Computed values

DFT (r2SCAN) run on Sc5Hf3O8 (space group #166) finished: volume per atom = 11.4 Å³/atom
MACE-MPA-0 (machine-learned potential) run on NbNi5 (space group #216), at 6 GPa finished: volume per atom = 11.8 Å³/atom
hybrid DFT (HSE06) run on Be2GeSiAs4 (space group #42) finished: volume per atom = 19.2 Å³/atom
SOGGA run on tetragonal GeS2 (space group #122) finished: volume per atom = 22.9 Å³/atom; vs experimental value: volume 22.88 Å³/atom (diffraction)
DFT (r2SCAN) run on Pb4Sn4Se2Te3S3 (space group #6) finished: volume per atom = 30.7 Å³/atom
hybrid DFT (HSE06) run on Li7Ni2 (space group #162) finished: volume per atom = 14.6 Å³/atom
PET-OMat-S+D3(BJ) (machine-learned potential) run on Bi4Sb2Te9 (space group Cm) finished: volume per atom = 33.3 Å³/atom
BEEF-vdW run on K2TiBr4I2 (space group #12) finished: volume per atom = 37.5 Å³/atom
DFT (PBEsol) run on ScRhCoSi2 (space group #119) (remark: doubtful: it relaxed to a cell whose proportions differ from the given one's by over 8%) finished: volume per atom = 14.3 Å³/atom
DFT (PBEsol) run on Ni3AgCu2Sb2 (space group #160) finished: volume per atom = 14.1 Å³/atom
rev-vdW-DF2 run on PdGa2F8 (space group #12), at 4 GPa finished: volume per atom = 11.2 Å³/atom
EAM (force field) run on TaAu5 (space group P4/mmm), +1.5% uniaxial strain along [100] finished: volume per atom = 17.4 Å³/atom